crystal  symmetry  system  theory  remark  maximum zone-center phonon frequency (no LO-TO splitting) [cm-1]  experimental value
K2NiF4-type Ca2SiO4  I4/mmm  +2.4% uniaxial strain along [110], other dimensions held  r2SCAN  without LO-TO splitting  712  -
Ba2Cu2CoO2Se2  I4/mmm  -  PBEsol  without LO-TO splitting  446  -
CaGaAlSe2S2  P21, no. 4  (010) plane strained biaxially by -0.8%  PBEsol  without LO-TO splitting  444  -
Lu2CCl2  R-3m, no. 166  under an applied pressure of 1.5 GPa  rVV10  without LO-TO splitting  538  -
delafossite AgGaO2  R-3m, no. 166  -  PET-OMAD-S (machine-learned potential)  without LO-TO splitting  640  highest zone-centre phonon 674 cm⁻¹ (3-layer polytype, powder, Raman)
Sr2Ru4Ge2AsP  Amm2, no. 38  (100) plane strained biaxially by +1%  MACE-MPA-0 (machine-learned potential)  without LO-TO splitting  334  -
KTlInTaSe4  I222, no. 23  -  PBEsol  without LO-TO splitting  274  -
K2PbHfTe4  P2/m, no. 10  -  PET-OMAD-S (machine-learned potential)  without LO-TO splitting  147  -
BiSbSeTe2  P2/m, no. 10  -1.5% axial strain in the [010] direction  r2SCAN+D3(BJ)  without LO-TO splitting  174  -
MgCdZn2TeSe3  Cm, no. 8  strained +0.75% in shear between [010] and [001]  PBEsol  without LO-TO splitting  293  -
RuSi  Pnma, no. 62  -  PBEsol  without LO-TO splitting  434  -
CrB-type ZrSi  -  +1.2% axial strain in the [010] direction  r2SCAN  without LO-TO splitting  398  -
CsCaAs  P4/nmm  -  SevenNet-l3i5 (machine-learned potential)  without LO-TO splitting  178  -
CdRuPdIn  F-43m, no. 216  -  AM05  without LO-TO splitting  189  -
Sn2TiS2Se4  P-3m1, no. 164  (0001) plane strained biaxially by +1.5%  r2SCAN+D3(BJ)  without LO-TO splitting  296  -
CsLiTe  P-6m2, no. 187  -  PET-OMAD-S (machine-learned potential)  without LO-TO splitting  316  -
Cs2Sb2STe3  P1  -  r2SCAN  without LO-TO splitting  346  -
ClF5  Cmc21  -  HSE06+D3(BJ)  without LO-TO splitting  789  -
Hf2PtNiGe2  R3m  on the lattice of Ti2PtNiGe2  r2SCAN  without LO-TO splitting  292  -
TaRu2Si  P4/mmm, no. 123  -  PBEsol  without LO-TO splitting  363  -
Ag3CuAu2Sn2  Amm2  -  SevenNet-0 (machine-learned potential)  without LO-TO splitting  145  -
Lu5TlWO12  P1, no. 1  -  PET-OMAD-S (machine-learned potential)  without LO-TO splitting  770  -
Ta3NbW4  Cmmm, no. 65  -  PBEsol  without LO-TO splitting  240  -
SiBr3  R-3, no. 148  under an applied pressure of 3 GPa  r2SCAN+D3(BJ)  without LO-TO splitting  582  -